Computed values

[DFT (PBEsol)] HfMoO8TiV (P2, No. 3): E_f = -2.74 eV per atom
[DFT (PBE)] B2 TiCo (Pm-3m), (110) surface, 4.2 Å film: WF = 4.04 eV
[DFT (PBE)] SiGe (P-3m1): cell volume per atom = 22.1 Å³ per atom
[DFT (PBEsol)] ordered Ge0.75Sn0.25 (P3m1, No. 156), (11-20) slab, 6.2 Å film, hydrogen-capped: valence band maximum below the vacuum level = 4.94 eV
[DFT (PBEsol)] C2SiTa (P3m1, No. 156), (11-20) slab, 6.4 Å film: γ_surf = 2.10 J/m^2
[DFT (r2SCAN)] AuLa (Cmcm, No. 63), (010) slab, 11.4 Å film: γ_surf = 0.78 J/m^2
[DFT (PBEsol)] PdPtTe2 (Pmmm, No. 47), Ag substituting for Pd (AgPd), 12.5% Ag: near-Fermi-level density of states (DOS, window half-width ≈ 0.4 eV) = 0.244 states/eV per atom
[HSE06@PBE] ordered In0.5Ga0.5N (Pmn21, No. 31), (100) slab, 10.0 Å film: valence band maximum below the vacuum level = 6.22 eV
[DFT (PBE)] cadmium selenide (CdSe), film with its surfaces parallel to the (10-10) planes, about 15 Å thick: valence band maximum below the vacuum level = 5.65 eV
[DFT-LDA] FeB-type HfSi (Pnma): cell volume per atom = 16.4 Å³ per atom [lab value: volume 16.97 Å³/atom (diffraction)]
[DFT (PBE)] ordered Hf0.5Ti0.5O2 (I41/amd, No. 141): computed min. direct gap = 3.509 eV
[DFT (PBEsol)] InN6Sc2Y3 (Cm, No. 8): mean Sc–neighbor distance (6 nearest neighbors) = 2.293 angstrom
[PBE+D3(BJ)] AgInSTe (R3m, No. 160), (11-20) slab, 4.0 Å film (remark: doubtful: it includes the strain energy of another functional's geometry): γ_surf = 0.37 J/m^2
[DFT (PBE)] CoPdAs (Pnma), (100) surface, 13.0 Å film: WF = 4.84 eV
[PBE+D3(BJ)] Hf2S6Zr (P-3m1, No. 164), neutral vacant Hf site (VHf), 36-atom cell (remark: doubtful: the moment doesn't fit the electron count, so bands are partly filled on this k-mesh): computed energy gap between occupied and unoccupied states = 0.000 eV
[DFT (r2SCAN)] Al3AsNP (Imm2, No. 44), Sn substituting for Al (SnAl) (site 1 of 3), 1 in 15: substitution energy = 2.27 eV
[DFT (PBEsol)] GeSiTi (F222, No. 22), neutral vacant Ti site (VTi) (next to 4 Ge and 6 Si), 36-atom cell: avg. 1NN radial relaxation around the defect (+ outward, − inward) = -0.031 angstrom, maximum displacement of a host atom from its unrelaxed position = 0.143 angstrom
[DFT (PBEsol)] Heusler Co2FeSi (remark: doubtful): near-Fermi-level density of states (DOS, window half-width ≈ 0.2 eV) = 0.873 states/eV per atom, spin polarization near EF = -57.21 %
[DFT-LDA] 1T-TiSe2 (P-3m1): near-Fermi-level density of states (DOS, window half-width ≈ 0.4 eV) = 0.342 states/eV per atom
[PBE+D3(BJ)] ordered GaTe0.5Se0.5 (P3m1, No. 156), neutral Ga self-interstitial (Ga_i), 48-atom cell, from the pure elements: formation energy E_f = 1.27 eV
[PET-MAD-S 1.6 (machine-learned potential)] Cd2In3GaS8 (C2): cell volume per atom = 25.3 Å³ per atom
[HSE06@PBE] ordered Hf0.5Zr0.5O2 (I41/a, No. 88), (110) slab, 7.1 Å film: computed bandgap energy = 5.54 eV
[RPBE] zirconium carbide (ZrC), film with its surfaces parallel to the (001) planes, about 9 Å thick, with Ti for the outermost Zr: near-Fermi-level density of states (DOS, window half-width ≈ 0.2 eV) = 0.156 states/eV per atom
[DFT (PBE)] zinc selenate (ZnSeO4) (P2/c, No. 13), (001) slab, 7.2 Å film (remark: doubtful: the cells may differ in a second way, such as a distortion that only some of them made, so their differences needn't come from the stated change): valence band maximum below the vacuum level = 8.08 eV
[HSE06@PBE] ZrSSe (P3m1), sheet, 5 layers (remark: doubtful): EA = 4.93 eV
[PBE+D3(BJ)] MoSeTe (P-3m1), sheet, 1 layer: cleaving energy = 0.59 J/m^2
[DFT (PBEsol)] CSi3Sn2 (P3m1, No. 156), neutral vacant Si site (VSi) (next to 4 Si), 24-atom cell: near-Fermi-level density of states (DOS, window half-width ≈ 0.4 eV) = 0.274 states/eV per atom
[DFT (PBE)] BaCuO3Sr (C2/m, No. 12), (100) slab, 6.5 Å film: average nearest-neighbor distance = 2.194 angstrom, distance between the top and bottom atomic planes of the slab = 4.067 angstrom, closest atom–atom distance = 1.941 angstrom
[DFT-LDA] C5Si3 (P-43m, No. 215): cell volume per atom = 9.1 Å³ per atom
[DFT-LDA] ordered In0.5Ga0.5AlO3 (Cm, No. 8): E_f = -2.71 eV per atom
[DFT (PBEsol)] AlSn3TiW (Cc, No. 9): near-Fermi-level density of states (DOS, window half-width ≈ 0.4 eV) = 0.575 states/eV per atom
[DFT (PBE)] PtSb, (10-10) film, about 11 Å thick, with Sn for the outermost Sb: near-Fermi-level density of states (DOS, window half-width ≈ 0.2 eV) = 0.453 states/eV per atom